Simulation summary

PBEsol gives In₄HgSb₄Se in #160 a volume of 33.6 Å³ per atom.
r2SCAN gives Hg₃SSe₂ in #15 a volume of 28.0 Å³ per atom.
LDA gives Zr3C2N in I4/mmm a volume of 12.3 Å³ per atom.
r2SCAN gives Mg₄Na₂Cs₂SbAs₃ in #107 ((001)-plane biaxial strain: -3.6%) a volume of 29.3 Å³ per atom.
BEEF-vdW gives Sc9HfZr2 in Immm a volume of 23.6 Å³ per atom.
WC gives AgCl in #186 a volume of 25.6 Å³ per atom. Measurements on AgCl (Fm-3m) find a volume of 21.33 Å³/atom (diffraction).
PBEsol gives ZnCuAgSiSe₄ in #82 ((100)-plane biaxial strain: +1%) a volume of 22.2 Å³ per atom.
PET-OMAD-S (machine-learned potential) gives ScTi in Pmma a volume of 19.8 Å³ per atom.
r2SCAN+D3(BJ) predicts that CaGaGeH in P3m1 has a volume of 17.2 Å³ per atom. Measurements on it find a volume of 17.90 Å³/atom (diffraction).
PBEsol predicts that KNa7Se4 in P-43m has a volume of 27.3 Å³ per atom.
SG4 predicts that In₂CdGeSb₄ in #121 has a volume of 32.7 Å³ per atom.
PET-OMAD-S (machine-learned potential) predicts that TiRhCu4 in F-43m has a volume of 12.3 Å³ per atom.
r2SCAN predicts that Ca2P in Pnnm has a volume of 32.1 Å³ per atom.
PET-MAD-S 1.6 (machine-learned potential) gives beta-SnTe a volume of 32.6 Å³ per atom. In experiments on SnTe (Fm-3m), the volume is 31.45 Å³/atom (diffraction).
LDA predicts that calcite LuBO3 in R-3c has a volume of 10.9 Å³ per atom. In the lab, LuBO3 (R-3c) shows a volume of 11.31 Å³/atom (diffraction).
PET-OMat-S (machine-learned potential) gives La2PdNiSb2 in P-6m2 a volume of 24.8 Å³ per atom.